Computed values

IrRhPt10 (space group C2/m, No. 12); r2SCAN (remark: without LO-TO splitting); highest-frequency Γ mode without LO–TO splitting 204 cm^-1
2H-tantalum disulfide, +3% strain along [11-20], no Poisson relaxation; r2SCAN+D3(BJ) (remark: without LO-TO splitting); highest-frequency Γ mode without LO–TO splitting 403 cm^-1 [measured: unstrained TaS2 (2H, P63/mmc): highest zone-centre phonon 400 cm⁻¹ (Raman spectroscopy)]
CdThBr6 (space group C2/m); HSE06+D3(BJ) (remark: without LO-TO splitting); highest-frequency Γ mode without LO–TO splitting 198 cm^-1
MnFePt2 (space group I-4m2, No. 119); HSE06 (remark: without LO-TO splitting); highest-frequency Γ mode without LO–TO splitting 227 cm^-1
Zr3Co4Zn (space group R-3m, No. 166); MACE-MPA-0 (machine-learned potential) (remark: without LO-TO splitting); highest-frequency Γ mode without LO–TO splitting 212 cm^-1
KLiPdO2 (space group C2/m); r2SCAN (remark: without LO-TO splitting); highest-frequency Γ mode without LO–TO splitting 580 cm^-1
InGeS3 (space group P-31m); LDA (remark: without LO-TO splitting); highest-frequency Γ mode without LO–TO splitting 382 cm^-1
ZnLa2VO6 (space group R-3, No. 148); r2SCAN (remark: without LO-TO splitting); highest-frequency Γ mode without LO–TO splitting 716 cm^-1
Au3AgZn2 (space group P4/mmm); LDA (remark: without LO-TO splitting); highest-frequency Γ mode without LO–TO splitting 191 cm^-1
PdCuAsO (space group P4/nmm, No. 129); PBEsol (remark: without LO-TO splitting); highest-frequency Γ mode without LO–TO splitting 516 cm^-1
LaPtCu4 (space group F-43m); PET-OMat-S (machine-learned potential) (remark: without LO-TO splitting); highest-frequency Γ mode without LO–TO splitting 253 cm^-1
Mo3In (space group Pm-3n); PET-OMat-S (machine-learned potential) (remark: without LO-TO splitting); highest-frequency Γ mode without LO–TO splitting 234 cm^-1
Mg3Hf3NiPd5 (space group Cmm2, No. 35), under an applied pressure of 8 GPa; PET-MAD-S 1.6 (machine-learned potential) (remark: without LO-TO splitting); highest-frequency Γ mode without LO–TO splitting 310 cm^-1
Ag2HgGeSSe3 (space group Cm), +1% biaxial strain in the (001) plane, other dimensions held; r2SCAN (remark: without LO-TO splitting); highest-frequency Γ mode without LO–TO splitting 345 cm^-1
MgGa2GeN4 (space group I-42m); PET-OMat-S (machine-learned potential) (remark: without LO-TO splitting); highest-frequency Γ mode without LO–TO splitting 680 cm^-1
Nb2Fe (space group P-3m1, No. 164); PBEsol (remark: without LO-TO splitting); highest-frequency Γ mode without LO–TO splitting 262 cm^-1
ZrHf2SSe5 (space group P3m1, No. 156), under uniaxial strain of -0.5% in the [11-20] direction; r2SCAN+rVV10 (remark: without LO-TO splitting); highest-frequency Γ mode without LO–TO splitting 321 cm^-1
SnGeSe4 (space group C2/m, No. 12), -1.5% equibiaxial strain in (100); rVV10 (remark: without LO-TO splitting); highest-frequency Γ mode without LO–TO splitting 239 cm^-1
LaCo2GeP (space group I4mm, No. 107); PBEsol (remark: without LO-TO splitting); highest-frequency Γ mode without LO–TO splitting 362 cm^-1
D022 VPd3 (space group I4/mmm, No. 139), ε_biax = +2% in the (001) plane, all other strains zero; MACE-MPA-0 (machine-learned potential) (remark: without LO-TO splitting); highest-frequency Γ mode without LO–TO splitting 173 cm^-1
Ca2HfZrSb4 (space group P2/m, No. 10); r2SCAN (remark: without LO-TO splitting); highest-frequency Γ mode without LO–TO splitting 201 cm^-1
Ru2Si (space group P-62m, No. 189), in the Co2Si lattice; PET-OMat-S (machine-learned potential) (remark: without LO-TO splitting); highest-frequency Γ mode without LO–TO splitting 629 cm^-1
Ga3Al2P2Sb3 (space group R3m), +1% biaxial strain in the (0001) plane, other dimensions held; HSE06 (remark: without LO-TO splitting); highest-frequency Γ mode without LO–TO splitting 386 cm^-1
In3AlP2Sb2 (space group P3m1, No. 156); HSE06 (remark: without LO-TO splitting); highest-frequency Γ mode without LO–TO splitting 417 cm^-1
A15 V3Sn (space group Pm-3n, No. 223), +1% equibiaxial strain in (001); PBEsol (remark: without LO-TO splitting); highest-frequency Γ mode without LO–TO splitting 269 cm^-1
LaPt3Al2 (space group P6/mmm, No. 191), under +4.5% shear between [0001] and [11-20]; HSE06 (remark: without LO-TO splitting); highest-frequency Γ mode without LO–TO splitting 379 cm^-1
SrTiPt2Ga (space group I-4m2, No. 119), ε_biax = -1.5% in the (001) plane, all other strains zero; r2SCAN (remark: without LO-TO splitting); highest-frequency Γ mode without LO–TO splitting 257 cm^-1
Al2WMo (space group Fm-3m, No. 225); PBEsol (remark: without LO-TO splitting); highest-frequency Γ mode without LO–TO splitting 324 cm^-1
SrZrP2O8 (space group P-3m1, No. 164); HSE06 (remark: without LO-TO splitting); highest-frequency Γ mode without LO–TO splitting 1234 cm^-1
Zn5Se4Te (space group I-4m2, No. 119), +2% equibiaxial strain in (100); PET-OMAD-S+D3(BJ) (machine-learned potential) (remark: without LO-TO splitting); highest-frequency Γ mode without LO–TO splitting 234 cm^-1
CaMoSe4 (space group I41/a, No. 88), in the SrMoSe4 lattice; PBEsol (remark: without LO-TO splitting); highest-frequency Γ mode without LO–TO splitting 334 cm^-1
KLuO2 (space group P63/mmc); r2SCAN (remark: without LO-TO splitting); highest-frequency Γ mode without LO–TO splitting 510 cm^-1